First-principles data

| crystal | symmetry | case | functional | result | lab value |
|---|---|---|---|---|---|
| α-P3N5 | C2/c | - | DFT (r2SCAN) | atomic volume 12.3 Å³/atom | P3N5 (Imm2): volume 9.25 Å³/atom (diffraction) |
| CuSi2P3 | Cc | aluminum substitutional on silicon, position 4a, x/a = 0.01, y/b = 0.25, z/c = 0.5 | hybrid DFT (HSE06) | transition level ε(0/−) measured from the VBM 0.05 eV; transition level ε(0/−) measured down from the CBM 0.93 eV | - |
| Hf3O3N2 | Cm | Mn on Hf's site, site 2a at 0.73 0 0.88 | r2SCAN with HSE06 band edges | emission linewidth at room temperature for hole capture by the -2 charge state 0.61 eV | - |
| MgSi16O32 | P2/m | (110) facet, Si (out of Si2O3) termination above SiO3 (out of Si2O3) and O | DFT (r2SCAN) | electron work function 5.83 eV | - |